r2SCAN+rVV10 run on C5H5NOS (Pna21) finished: V/N = 10 A^3/atom; vs experiment: volume 11.30 Å³/atom (294 K, diffraction)
r2SCAN run on orthorhombic Y2ZnAs (yttrium zinc arsenide) (Amm2, No. 38) finished: V/N = 23 A^3/atom
r2SCAN run on tetragonal CuMg30AlO32 (copper magnesium aluminum oxide) (P4/mmm, No. 123) finished: V/N = 9 A^3/atom
r2SCAN run on superfluorous phase B (Mg10Si3O14F4) finished: V/N = 10 A^3/atom; vs experiment: volume 9.83 Å³/atom (diffraction)
r2SCAN run on trigonal CaInAlF6 (calcium indium aluminum fluoride) (P312, No. 149) finished: V/N = 17 A^3/atom
r2SCAN run on V6ZnAl (Amm2) finished: V/N = 14 A^3/atom
r2SCAN run on orthorhombic intermetallic Ca2ZnIn3 (Pmm2, No. 25) finished: V/N = 25 A^3/atom
r2SCAN run on cubic Ca4Al6O12S (I-43m, No. 217) finished: V/N = 16 A^3/atom
r2SCAN run on orthorhombic intermetallic LaMg3In2 (Immm, No. 71) finished: V/N = 26 A^3/atom
r2SCAN+U run on triclinic Mo2(PO4)3 (P-1, No. 2) finished: V/N = 14 A^3/atom
r2SCAN run on trigonal intermetallic Hf2Ni3CuGa2 (P3m1, No. 156) finished: V/N = 14 A^3/atom
r2SCAN+rVV10 run on K2NaIrBr6 (R-3) finished: V/N = 29 A^3/atom
r2SCAN run on tetragonal intermetallic Rh2VSn (I4/mmm, No. 139) finished: V/N = 15 A^3/atom; vs experiment: volume 15.04 Å³/atom (diffraction)
r2SCAN run on cubic intermetallic MgZrAgZn (F-43m, No. 216) finished: V/N = 18 A^3/atom
r2SCAN+rVV10 run on monoclinic Cs2CeAcSe4 (cesium cerium actinium selenide) (P2/m, No. 10) finished: V/N = 37 A^3/atom
r2SCAN run on monoclinic Co3(N2H4)2(N3)6 (P2_1/c, No. 14) finished: V/N = 11 A^3/atom; vs experiment: volume 11.05 Å³/atom (293 K, diffraction)
r2SCAN run on Cd3Sc2Ge3O12 garnet finished: V/N = 12 A^3/atom; vs experiment: volume 12.08 Å³/atom (diffraction)
r2SCAN+rVV10 run on trigonal TlPmGeBr6 (P312, No. 149) finished: V/N = 35 A^3/atom
r2SCAN+U run on orthorhombic FeWO3F2 (Cmcm, No. 63) finished: V/N = 13 A^3/atom
r2SCAN run on triclinic intermetallic Ba2Sr8Pd (P-1, No. 2) finished: V/N = 54 A^3/atom
r2SCAN run on RbNaNiAs2 (Cmcm) finished: V/N = 24 A^3/atom
r2SCAN run on tetragonal intermetallic HfVAl6 (P4/mmm, No. 123) finished: V/N = 16 A^3/atom
r2SCAN run on Fe2Ni9Rh (P4/mmm) finished: V/N = 11 A^3/atom
r2SCAN run on hexagonal PaCoGeH (P-6m2, No. 187) finished: V/N = 14 A^3/atom
r2SCAN run on monoclinic CsTb(CO3)2 (C2/c, No. 15) finished: V/N = 14 A^3/atom
r2SCAN run on BaMg4AgIn2 (R-3m) finished: V/N = 26 A^3/atom
r2SCAN run on orthorhombic intermetallic CeCoAl4 (Pmma, No. 51) finished: V/N = 18 A^3/atom
r2SCAN run on cubic Rb2NaTlF6 (rubidium sodium thallium fluoride) (Fm-3m, No. 225) finished: V/N = 17 A^3/atom
r2SCAN run on trigonal Cs3Cm(PO4)2 (P-3m1, No. 164) finished: V/N = 18 A^3/atom
r2SCAN+rVV10 run on monoclinic TlHgBr2F (P2_1/m, No. 11) finished: V/N = 28 A^3/atom
r2SCAN run on Sc3Ru2 (P4/mmm) finished: V/N = 18 A^3/atom
r2SCAN run on Na2BaPtH8 (P-3m1) finished: V/N = 13 A^3/atom